First-principles data

When α-alumina in R-3c is calculated with r²SCAN+D3, the B_0 is 261 GPa. When Al2O3 (R-3c) is measured, the bulk modulus is 250 GPa (ceramic, 293 K, 99.8% Al2O3, 0.2% MgO, 96% dense).

When bcc Fe in Im-3m is calculated with AM05, the elastic stiffness constant C33 is 326 GPa, the elastic stiffness constant C44 is 132 GPa and the elastic stiffness constant C66 is 132 GPa. Experiment gives it a C44 of 116 GPa (bcc, 250 K).

When Na2O2 in P-62m is calculated with r²SCAN+D4, the heat of formation is -1.22 eV/atom. When Na2O2 (P-62m) is measured, the formation enthalpy is -510 kJ/mol (hexagonal, 298 K).

We ran r²SCAN on NaBa2Cu3S5 in C2/m and found that its heat of formation is -1.20 eV/atom.

We ran HSEsol on ceria (CeO2) in Fm-3m and found that its clamped-ion dielectric permittivity ε(∞) is 5.71. Experimentally, it has an electronic permittivity of 5.31 (fluorite).

When AuBe5-type ZrNi5 in F-43m is calculated with HSEsol, the lattice constant a is 6.610 Å. Measurements on it find a = 6.702 Å (C15b).

When Sr2Si5N8 in Pmn21 is calculated with rev-vdW-DF2, the heat of formation is -1.31 eV/atom.

When Ga2Sn2S5 in Pna21 (structure from r2SCAN relaxation) is calculated with LAK, the calculated E_gap is 2.20 eV. In the lab, Ga2Sn2S5 (orthorhombic) shows a band gap of 2.14 eV.

We ran rVV10 on Cs5P5Se12 in P-4 and found that its heat of formation is -0.60 eV/atom.

When CrB-type HfPt is calculated with B3LYP, the lattice constant a is 3.406 Å, the b-axis lattice constant is 10.499 Å and the c is 4.323 Å.

We ran PBE0 on rock salt lithium bromide in Fm-3m and found that its calculated smallest direct band-gap energy E_g,dir is 6.90 eV. When LiBr (Fm-3m) is measured, the band gap is 7.95 eV (NaCl structure).

We ran r²SCAN+D3 on pseudobrookite magnesium dititanate and found that its heat of formation is -3.29 eV/atom. In experiments on it, the formation enthalpy is -2509 kJ/mol (298 K, NIST-JANAF thermochemical tables).